Calculated properties

Experimentally, B (R-3m) has a volume of 7.32 Å³/atom (diffraction). According to PET-OMat-S (machine-learned potential), α-B has a cell volume per atom of 7.2 Å3/atom.
At the PBEsol level, KMgNaTe2 [I-4m2, tetragonal] shows an E_form of -0.89 eV atom⁻¹.
At the PET-OMAD-S (machine-learned potential) level, Al3As2Sb [I-4m2, tetragonal] shows a bulk modulus B_0 of 60 GPa.
According to HSE06, Rh2Zr [P6_3/mmc, hexagonal] has a cell volume per atom of 15.8 Å3/atom.
At the r2SCAN level, AlAu2Pt [I4/mcm, tetragonal] shows a cell volume per atom of 16.0 Å3/atom.
At the HSE06 level, InScO3 [Imma] (on the lattice of YScO3) (remark: without LO-TO splitting) shows a maximum zone-center phonon frequency (no LO-TO splitting) of 661 cm^-1.
Experimentally, GaS (P63/mmc) has an electron mobility of 12 cm²/(V s) (Hall mobility) and a hole mobility of 80 cm²/(V s) (295 K). At the PBEsol on HSE06 bands + SOC level, GaS [R3m, rhombohedral] shows an electron mobility (directional average, 300 K) of 92.50 cm2/V·s, an ab-plane electron mobility μ_e at T = 300 K of 96.65 cm2/V·s, an electron mobility along the c axis at 300 K of 84.20 cm2/V·s, a hole mobility at 300 K averaged over x, y and z of 66.66 cm2/V·s, a μ_h,ab (300 K) of 20.93 cm2/V·s and a mobility of holes in the c direction at 300 K of 158.1 cm2/V·s.
At the HSE06 level, chalcopyrite Ga0.5Al0.5As shows a calculated electronic band gap of 2.11 eV.
According to HISS, AgCu5 [P4/mmm, tetragonal] has a calculated electronic band gap of 0.00 eV.
At the PET-MAD-S 1.6 (machine-learned potential) level, Pb9SiSn2 [P3m1, trigonal] (remark: without LO-TO splitting) shows a maximum zone-center phonon frequency (no LO-TO splitting) of 274 cm^-1.
According to LAK, AlCu2Ir [F-43m, cubic] has a cell volume per atom of 13.2 Å3/atom.
At the MACE-MPA-0 (machine-learned potential) level, GaInN3Sc [P3m1, trigonal] shows a G_H of 87.26 GPa, an E_VRH of 226.6 GPa, an elastic modulus C11 of 339.7 GPa, an elastic modulus C12 of 135.2 GPa, an elastic modulus C13 of 94.52 GPa and an elastic modulus C33 of 356.8 GPa.